Compound  Symmetry  Case  experimental value  Theory  Remark  Result
ScAl2BP4  Imm2, orthorhombic  -  -  MACE-MPA-0 (machine-learned potential)  -  volume per atom 18.9 Å³ per atom
MgHg2ZnTe4 (magnesium mercury zinc telluride)  P-4m2, tetragonal  -  -  r2SCAN  -  electron band mass 0.07 m0
tantalum carbide  P-62m, hexagonal  -  -  PBEsol  -  N(E) within ~0.2 eV of EF 0.598 states/eV per atom
MgCd3Se4 (magnesium cadmium selenide)  C2/m, monoclinic  -  -  HSE06  -  volume per atom 22.4 Å³ per atom
TiNbRu2Co2  Imm2  +2.25% biaxial strain in the (010) plane  -  LDA  -  theoretical E_gap 0.00 eV
gamma-gallium selenide  -  -  band gap = 2.0 eV  LDA (VWN)  -  theoretical lowest direct bandgap 0.764 eV
Pb4SSe2Te  F222, orthorhombic  biaxially strained by +3% in the (110) plane  -  r2SCAN  -  a-axis length 9.090 Å; cell parameter along the b axis 8.637 Å; length of lattice vector c 12.81 Å; ρ_calc 7.568 g/cc; mean distance to the closest neighbouring atom 3.098 Å; shortest center-to-vertex distance in the S coordination polyhedron 3.074 Å
BaCaAu2As2 (barium calcium gold arsenide)  P-3m1, trigonal  -  -  HSE06  doubtful: it includes the strain energy of another functional's geometry  E_form -1.00 eV atom⁻¹